Simulation summary

ScCo₂ (Fd3̄m) by PET-OMATPES (a learned potential that was trained on r2SCAN), at its own relaxed structure and not DFT's -> V/N 13.7 Å3/atom [experimental value: volume 13.63 Å³/atom (diffraction)]
Ti₂InC (P6₃/mmc) by r2SCAN+rVV10 -> V/N 14.9 Å3/atom
Co₃Al₂Si₃O₁₂ garnet by HSEsol -> V/N 9.2 Å3/atom [experimental value: volume 9.41 Å³/atom (diffraction)]
Sr-åkermanite (Sr₂MgSi₂O₇) (P4̄2₁m) by vdW-DF3-opt2 -> V/N 13.8 Å3/atom [experimental value: volume 13.81 Å³/atom (293 K, diffraction)]
diopside (CaMgSi₂O₆) by LDA -> V/N 10.6 Å3/atom [experimental value: volume 10.98 Å³/atom (diffraction)]
Na₂Ti₃O₇ (P2₁/m) by r²SCAN -> V/N 12.2 Å3/atom [experimental value: volume 12.16 Å³/atom (diffraction)]
LBO (LiB₃O₅) (Pna2₁) by GGA-PBEsol -> V/N 8.9 Å3/atom [experimental value: volume 9.02 Å³/atom (148 K, diffraction)]
CrB-type PrNi by r2SCAN+D4 -> V/N 22.0 Å3/atom [experimental value: volume 22.06 Å³/atom (diffraction)]
CePt2 (Fd-3m) by BLYP -> V/N 20.9 Å3/atom
Ba₂BiFeS₅ (Pnma) by r²SCAN -> V/N 27.1 Å3/atom [experimental value: volume 26.52 Å³/atom (293 K, diffraction)]
SbSBr (Pnma) by vdW-DF2 -> V/N 30.8 Å3/atom [experimental value: volume 26.75 Å³/atom (diffraction)]
TmAu₃ (Pmmn) by GGA-PBEsol -> V/N 18.6 Å3/atom [experimental value: volume 18.83 Å³/atom (diffraction)]
beta-CdP2 (P43212) by BLYP -> V/N 25.4 Å3/atom [experimental value: volume 23.04 Å³/atom (diffraction)]
Cu3Au-type HfRh₃ by PBE0 -> V/N 14.9 Å3/atom [experimental value: volume 14.96 Å³/atom (diffraction)]
TeCl₄ (C2/c) by r²SCAN -> V/N 32.0 Å3/atom [experimental value: volume 29.59 Å³/atom (173 K, diffraction)]
Rh₂Si (Pnma) by LAK -> V/N 13.7 Å3/atom